GFN1-xTB (tight binding) run on Si6GeC5 (space group Cm) finished: atomic volume = 13 Å3/atom
DFT-PBE run on ordered Ba0.5Ca0.5Al3.5Ga0.5 (space group P2) finished: atomic volume = 23 Å3/atom
DFT-PBEsol run on Cd2STe (space group Pmn21) finished: atomic volume = 29 Å3/atom
rSCAN run on As4Be3LaY (space group P-6m2) finished: atomic volume = 23 Å3/atom
DFT-PBEsol run on Al3As3Ga3P2Sb (space group P31m) finished: atomic volume = 23 Å3/atom
MACE-MPA-0+D3(BJ) (machine-learned potential) run on NbO4P (space group Cmmm) finished: atomic volume = 10 Å3/atom
DFT-PBEsol run on As2BaSrZn (space group P3m1) finished: atomic volume = 28 Å3/atom
MACE-MPA-0 (machine-learned potential) run on ordered Ba0.5Sr0.5TiO3 (space group Imm2) finished: atomic volume = 13 Å3/atom
DFT-PBE run on Al8C3Ge3 (space group Cm) finished: atomic volume = 16 Å3/atom
PBE+D3 run on Al2AsInP2 (space group Cm) finished: atomic volume = 23 Å3/atom
MACE-MPA-0 (machine-learned potential) run on hexagonal close-packed Ru finished: atomic volume = 14 Å3/atom; vs expt.: volume = 13.55 Å³/atom (diffraction)
r2SCAN+rVV10 run on BiGe2ScSeTe4 (space group Cm) finished: atomic volume = 30 Å3/atom
GFN1-xTB (tight binding) run on AlAs2Ga2P (space group P1) finished: atomic volume = 23 Å3/atom
DFT (LDA) run on GeMgO3 (space group C2/m) finished: atomic volume = 10 Å3/atom; vs expt.: GeMgO3 (C2/c): volume = 10.88 Å³/atom (293 K, diffraction)
DFT-PBEsol run on InGa2Al3P3As3 (space group Cm) finished: atomic volume = 22 Å3/atom
EAM (force field) run on L12 Ag3Au finished: atomic volume = 17 Å3/atom
r2SCAN+D3(BJ) run on ordered Ba0.5Sr0.5ZnOS (space group Amm2) finished: atomic volume = 18 Å3/atom
SevenNet-0 (machine-learned potential) run on ordered W0.5Mo0.5Ge0.5Si1.5 (space group Amm2) finished: atomic volume = 14 Å3/atom
DFT-r2SCAN run on Ga2AlAsSb2 (space group P3m1) finished: atomic volume = 27 Å3/atom
DFT-PBEsol run on gamma-CuTi-type AgZr finished: atomic volume = 19 Å3/atom; vs expt.: volume = 19.85 Å³/atom (diffraction)
PBE+D3(BJ) run on Br3Sb (space group R-3) finished: atomic volume = 34 Å3/atom; vs expt.: Br3Sb (P212121): volume = 34.39 Å³/atom (diffraction)
PET-OMat-S (machine-learned potential) run on CoNiB (space group Ima2) finished: atomic volume = 9 Å3/atom
DFT-PBEsol run on ordered AgAl0.25Ga0.75O2 (space group R-3m) finished: atomic volume = 12 Å3/atom
DFT-PBEsol run on YNbO4 (space group P2/c) finished: atomic volume = 12 Å3/atom; vs expt.: YNbO4 (C2/c): volume = 12.36 Å³/atom (diffraction)
DFT-PBEsol run on hcp Ag finished: atomic volume = 17 Å3/atom; vs expt.: volume = 17.81 Å³/atom (diffraction)
GFN1-xTB (tight binding) run on ordered Si0.5Sn0.25Ge0.25 (space group P2_1/m) finished: atomic volume = 25 Å3/atom
PET-OMAD-S (machine-learned potential) run on B2V (space group Cmmm) finished: atomic volume = 8 Å3/atom; vs expt.: B2V (P6/mmm): volume = 7.93 Å³/atom (295 K, diffraction)
DFT-PBEsol run on Mo3TaW (space group Cm) finished: atomic volume = 16 Å3/atom
MACE-MPA-0 (machine-learned potential) run on cubic BaSnO3 (space group Pm-3m) finished: atomic volume = 15 Å3/atom; vs expt.: volume = 13.87 Å³/atom (diffraction)
PET-OMAD-S+D3(BJ) (machine-learned potential) run on HfSeTe (space group P2/m) finished: atomic volume = 25 Å3/atom
optB88-vdW run on AsMgPSi (space group I2_12_12_1) finished: atomic volume = 22 Å3/atom
DFT-r2SCAN run on NaSbTe2 (space group C2/m) finished: atomic volume = 32 Å3/atom